Cs2LiCl3 in Pnma, orthorhombic / PBE0 / formation energy from the elements -2.06 eV per atom
Ag2InAs in Pmm2, orthorhombic / r2SCAN+rVV10 / formation energy from the elements -0.07 eV per atom
BaBiCuF7 in P2_1/c, monoclinic / r²SCAN / formation energy from the elements -2.86 eV per atom
LaF in P-3m1, trigonal, NM calculation / r²SCAN / formation energy from the elements -2.94 eV per atom
Ta3Sb4 in I-43d / r2SCAN+rVV10 / formation energy from the elements 0.44 eV per atom
CrAgAl2 in P4/mmm, tetragonal / r²SCAN / formation energy from the elements -0.12 eV per atom
VO2F in Cc, monoclinic / r²SCAN / formation energy from the elements -2.59 eV per atom
MnCo20Al2B7 in Fm-3m / r²SCAN / formation energy from the elements -0.18 eV per atom
Nb4Ga2C in Fd-3m, cubic / r²SCAN / formation energy from the elements -0.49 eV per atom
ScInSb2 in Pc, monoclinic, NM calculation / r2SCAN+rVV10 / formation energy from the elements -0.62 eV per atom
Au2SbI in C2/m / r2SCAN+rVV10 / formation energy from the elements -0.03 eV per atom
HfZr2N4 in Fd-3m / r²SCAN / formation energy from the elements -1.78 eV per atom
In2GeSe2 in R3m / r2SCAN+rVV10 / formation energy from the elements -0.52 eV per atom
MoMn7As6 in Cm, monoclinic / r2SCAN+rVV10 / formation energy from the elements -0.39 eV per atom
In4Si in P2_1/m, monoclinic / r²SCAN / formation energy from the elements 0.00 eV per atom
MnRu2Se5 in Cmc2_1, orthorhombic / r²SCAN / formation energy from the elements -0.57 eV per atom
MnScZrS4 in Imma, orthorhombic / r²SCAN / formation energy from the elements -1.75 eV per atom
CaLaPtAuAs2 in Pmma / r²SCAN / formation energy from the elements -1.21 eV per atom
Co7Rh in Fm-3m, cubic / r²SCAN / formation energy from the elements 0.02 eV per atom
Ca3Be2Si3 in Cmcm / GGA-PBEsol / formation energy from the elements -0.37 eV per atom
Li3Mg2Hf2O6N in C2/m, monoclinic / r²SCAN / formation energy from the elements -2.78 eV per atom
LaPO4 in Pnma, orthorhombic, NM calculation / r2SCAN+rVV10 / formation energy from the elements -3.30 eV per atom; vs lab value: LaPO4 (P21/c): formation enthalpy -1994 kJ/mol, or -3.445 eV/atom (powder, 298 K, oxide melt solution calorimetry)
BaTiHO2 in P63/mmc / r²SCAN / formation energy from the elements -2.47 eV per atom
In5BiSe in P-1 / r²SCAN / formation energy from the elements -0.17 eV per atom